Os3Sc3Ge2B (Pnma, no. 62) by DFT (r2SCAN) → net magnetic moment 0.0 μB per atom
CaMnO3 (Pnma) by r2SCANh → calculated band gap 2.4 eV [experiment: band gap 1.55 eV (onset of optical conductivity)]
molybdic anhydride (R3, no. 146), gap: G0W0 by the Bethe-Salpeter equation (on r2SCAN's bands, from G0W0's gap) → calculated photon energy of the first bright exciton (counted from G0W0's gap) 3.55 eV
FeDyB4 (Pbam, no. 55), double counting: fixed, bands: r2scan, kelvin: 600, wavelength: 5000 by r2SCAN+DMFT at 600 K with a fixed double counting (remark: 4f levels left out) → paramagnet's gap in DMFT's optics 0.0 eV, reflectance at 5000 nm by DMFT 82 %, absorption coefficient at 5000 nm by DMFT 23.0 per μm, weight of the conductivity under 0.5 eV by DMFT, as a share of the bands' 95 %, solar absorptance of a flat surface by DMFT 53 %, daylight transmittance of a metal's 10 nm film by DMFT 31 %
lanthanum silver oxysulfide (P4/nmm, no. 129), bands: hse06, direction: fastest, kelvin: 300, field: 100, length: 50, alpha: 0.76 by ensemble Monte Carlo (on r2SCAN's valleys corrected by HSE06, with an input set by hand) (remark: with an input chosen by hand, still rising where the simulation ends) → maximum drift velocity of electrons 1.80 10⁷ cm/s
Ni2Tl2O7(001) slab (C2, no. 5), NSP calculation by r2SCAN+U → ionization potential 6.5 eV
NaLiBeF4 (Pnma), (112) surface by DFT (r2SCAN) → surface energy 0.5 J/m²
Al3MgSi6 (Pmma, no. 51) by DFT (r2SCAN) → formation energy 0.1 eV per atom
aluminium diboride (P6/mmm, no. 191), spin-orbit: if heavy by anisotropic Eliashberg theory in r2SCAN → superconducting temperature by anisotropic Eliashberg theory in r2SCAN, with any correction for spin-orbit coupling 4.2 K
Re4NbN3(0001) slab (P-6m2, no. 187) by DFT (r2SCAN) → work function 5.7 eV
VAuCu2Se4 (P-42m, no. 111) by hybrid DFT (HSE06) → calculated least direct gap 1.76 eV
BaBiO2I (Pnma) by HSE06+D3 → net magnetic moment 0.0 μB per atom
NH4Na2Tl3Be2InAlF14 (P1, no. 1) by r2SCAN+rVV10 → volume 13 Å³ per atom
In5Cs3F12 (Im-3m, no. 229) by r2SCAN+rVV10 → plasma frequency along a 2.54 eV, plasma frequency along b 2.54 eV, plasma frequency along c 2.54 eV, highest plasma frequency of any direction 2.54 eV
Hf2ZrN4 (Fd-3m) by DFT (r2SCAN) → net magnetic moment 0.0 μB per atom
Ir3Rh2AgSb4Te2Se6 (P-3, no. 147) by r2SCAN+rVV10 → formation energy -0.4 eV per atom
GaTl2Mg5(211) slab (I4/mcm, no. 140) by DFT (r2SCAN) → surface energy 0.6 J/m²
Ir2ZnTe4 (Fd-3m, no. 227) by hybrid DFT (HSE06) → calculated least direct gap 1.40 eV
ZrLu2S5 (Pnma, no. 62) by vdW-DF-cx → formation energy -1.9 eV per atom
Si3P3H (Pnma) by DFT (r2SCAN) → net magnetic moment 0.0 μB per atom
Zn2MgSe3 (Cc, no. 9) by DFT (r2SCAN) → formation energy -1.0 eV per atom
Pt2ZnGa2 (P-3m1), (02-21) surface by DFT (r2SCAN) → work function 4.4 eV
Mo4Ti3C7 (P3m1, no. 156) by DFT (r2SCAN) → calculated band gap 0.0 eV
VAuCuCsTe4 (Pna21, no. 33) by r2SCAN+rVV10 → density 6.29 g/cm³, energy above competing phases 30 meV/atom, cohesive energy 3.46 eV/atom